Simulation summary

- CdHgSi2As4 in I-4: HSE06 cell volume per atom 24.0 A^3/atom
- GaAg2Se2I in Cc: r2SCAN+rVV10 cell volume per atom 25.7 A^3/atom
- Tl2GeSe3 in P-1: r2SCAN+rVV10 cell volume per atom 29.0 A^3/atom
- RhScH3 in Imma: r²SCAN cell volume per atom 8.7 A^3/atom
- AgNa3Te2 in Ibam: rev-vdW-DF2 cell volume per atom 32.1 A^3/atom
- SmAgTiO4 in P-421m: r²SCAN cell volume per atom 12.8 A^3/atom
- NaBO2 in Cmc2_1: r²SCAN cell volume per atom 11.2 A^3/atom; vs expt.: NaBO2 (R-3c): volume 11.08 Å³/atom (diffraction)
- BePt2Mg in P4/mmm: r²SCAN cell volume per atom 13.4 A^3/atom